{"formula": "rhombohedral In2GaAlO6", "sg": "R3, no. 146", "case": "+1.2% [1-100] uniaxial strain", "xc": "DFT (PBE)", "mean atomic volume [Å³ per atom]": 11.1}
{"formula": "Co5Pd3", "sg": "P-6m2", "case": "+0.5% uniaxial strain along [0001]", "xc": "MEAM (force field)", "mean atomic volume [Å³ per atom]": 12.6}
{"formula": "WMo3S8", "sg": "Imm2", "case": "-1.2% biaxial strain in the (010) plane", "xc": "PBE+D3(BJ)", "a-axis length [Å]": 3.113, "unit-cell parameter b [Å]": 24.26, "cell parameter along the c axis [Å]": 5.391, "D_calc [g cm⁻³]": 5.939, "⟨d_NN⟩ [Å]": 2.393, "shortest S–neighbor distance in the first coordination shell [Å]": 2.391}
{"formula": "ErTaC2", "sg": "R-3m", "xc": "r2SCAN meta-GGA", "mean atomic volume [Å³ per atom]": 12.7}
{"formula": "tetragonal InAgHf2O6", "sg": "I-42m, no. 121", "xc": "SevenNet-0 (machine-learned potential)", "min. optical phonon freq. at Γ (imag. as negative) [cm^-1]": -185.3}
{"formula": "rhombohedral Mg3Pb5S7Se", "sg": "R3m, no. 160", "xc": "PET-MAD-S 1.6 (machine-learned potential)", "VRH shear modulus G [GPa]": 32.83, "E_Hill [GPa]": 83.51, "stiffness matrix element C11 [GPa]": 92.85, "stiffness matrix element C12 [GPa]": 39.31, "stiffness matrix element C13 [GPa]": 44.27, "stiffness matrix element C33 [GPa]": 110.4}
{"formula": "ZrTi3Si3Ge", "sg": "Pm", "case": "-2.25% biaxial strain in the (001) plane", "xc": "WC", "density of states within about 0.2 eV of the Fermi energy [states/eV per atom]": 0.322}
{"formula": "orthorhombic Au2PbPSb", "sg": "Amm2, no. 38", "case": "biaxial ε_∥ = +4.5%, (001) plane", "xc": "WC", "density of states within about 0.2 eV of the Fermi energy [states/eV per atom]": 0.463}
{"formula": "Bi3SbS3Te3", "case": "atomically thin sheet, +1% in-plane biaxial strain", "xc": "PBE+D3", "calculated lowest direct bandgap [eV]": 1.081}
{"formula": "monoclinic TaWC2", "sg": "C2/m, no. 12", "case": "strained +1.5% in shear between [001] and [010]", "xc": "r2SCAN meta-GGA", "density of states within about 0.4 eV of the Fermi energy [states/eV per atom]": 0.367, "strain energy E_s [meV atom⁻¹]": 0.478, "shear component of the stress tensor [GPa]": 1.658}
{"formula": "tetragonal Pt3Fe", "sg": "P4/mmm, no. 123", "case": "biaxial ε_∥ = +2.4%, (001) plane", "xc": "PW91", "net spin moment [Bohr magnetons per atom]": 0.00, "experiment": "unstrained Fe0.25Pt0.75 (alloy, Fm-3m): saturation moment per atom 0.94 μB (4.2 K, magnetization)"}
{"formula": "monoclinic Sc2In2AlN5", "sg": "C2/m, no. 12", "xc": "mBJ", "CBM effective mass [m0]": 0.66}